DFT results

monoclinic InAuBaO4 (C2/c, No. 15); DFT-r2SCAN; formation energy: -1.61 eV/atom
triclinic BPF6 (P1, No. 1); r2SCAN+rVV10; volumetric mass density: 2.35 g/cm³; ΔE vs. competing phases: 17 meV atom⁻¹; cohesive energy E_c: 4.66 eV/atom
cubic RuCaSrH6 (F-43m, No. 216); DFT-r2SCAN; bulk modulus B: 56 GPa
LiBO2 (Pca21); DFT-r2SCAN; shear elastic modulus: 122 GPa; elastic modulus (E): 295 GPa
cubic GaVMn2 (Fm-3m, No. 225); DFT-PBEsol; bulk modulus B: 217 GPa
orthorhombic NiCrGd2Si4(110) surface (Pmmn, No. 59); DFT-r2SCAN; γ_surf: 1.57 J m-2
tetragonal Li3Be2PO4F4 (I-4, No. 82); DFT-r2SCAN; formation energy: -3.00 eV/atom
orthorhombic NaKSiF6 (Pna21, No. 33); DFT-r2SCAN; computed minimum direct band gap: 8.14 eV
monoclinic PdSO4 (C2/c, No. 15); DFT-r2SCAN; V/N: 14.2 Å³/atom
tetragonal MnCr2Ge (P4/nmm, No. 129); DFT-r2SCAN; max. atomic moment: 3.98 Bohr magnetons; saturation magnetic polarisation J_s: 0.28 T; abs(P(E_F)): 12 %
rhombohedral ScCuO3 (R3c, No. 161); r2SCAN+U; max. atomic moment: 0.89 Bohr magnetons; saturation magnetic polarisation J_s: 0.00 T; FM stabilisation energy against the most favourable competing order: -146.3 meV per magnetic atom
tetragonal Au2MgS2 (I-42d, No. 122); r2SCAN+rVV10; computed bandgap energy: 1.75 eV
Y9Sb7O24 (R3); DFT-HSE06; computed bandgap energy: 4.06 eV
orthorhombic CuLuO3(010) surface (P212121, No. 19); r2SCAN+U; work function φ: 6.16 eV
orthorhombic VAu2Sb (Pmmn, No. 59); r2SCAN+rVV10; formation energy: -0.14 eV/atom
Ni2In-type SrF2(0001) surface (P63/mmc, No. 194); DFT-r2SCAN (remark: perhaps lowered by a distortion); γ_surf: 0.43 J m-2 [experimental value: SrF2 (fluorite, Fm-3m): surface energy 0.42 J/m² (controlled cleavage)]
monoclinic ZrAlMnO5 (P21/c, No. 14); DFT-HSE06; formation energy: -2.87 eV/atom
orthorhombic CoO (Ama2, No. 40); r2SCAN linear response; magnon bandwidth from linear-response theory: 122 meV; Néel temperature in the mean-field approximation (linear response): 551 K
monoclinic TiZrGe2N5 (P21/m, No. 11); DFT-r2SCAN; V/N: 11.8 Å³/atom
cubic RuBa2O6 (Fm-3m, No. 225); DFT-r2SCAN; computed minimum direct band gap: 0.55 eV
trigonal ordered In0.5Ga1.5O3 (P-3m1, No. 164); DFT-r2SCAN; magnetic moment: 0.00 μ_B/atom
CuNiF7 (P-1); DFT-r2SCAN; formation energy: -1.56 eV/atom
monoclinic Bi2TeSe6 (C2, No. 5); r2SCAN+rVV10; magnetic moment: 0.00 μ_B/atom
zinc-blende CuCl (F-43m, No. 216); DFT-r2SCAN; V/N: 19.2 Å³/atom [experimental value: volume 19.90 Å³/atom (diffraction)]